First-principles data

hexagonal zirconium oxide Zr3O in P6_322, No. 182 was studied in PBE, where its volume equals 18 Å³ per atom. In experiments on Zr3O (R-3c), the volume is 17.83 Å³/atom (diffraction).
Within r2SCAN, antiperovskite Ca3PbO in Pm-3m is found to have a lattice constant a of 4.846 Å, a ρ of 5.011 g/cm3, an average nearest-neighbour interatomic distance of 2.624 Å, a smallest first-neighbour distance of oxygen of 2.423 Å and a first-shell O bond distance (max.) of 2.423 Å. Measurements on Ca3PbO (Pm-3m) find a = 4.85 Å (single crystal, 295 K, single-crystal X-ray diffraction).
Within CHGNet 0.3.0 (machine-learned potential), Li2TaNbO6 in R3 (+2% biaxial strain in the (0001) plane) is found to have a strain-induced change in total energy of 4.433 meV atom⁻¹ and an average in-plane stress (tensile positive) of 3.036 GPa.
CuInBi in I4mm was studied in r²SCAN+rVV10, where its computed VBM–CBM gap equals 0.0 eV.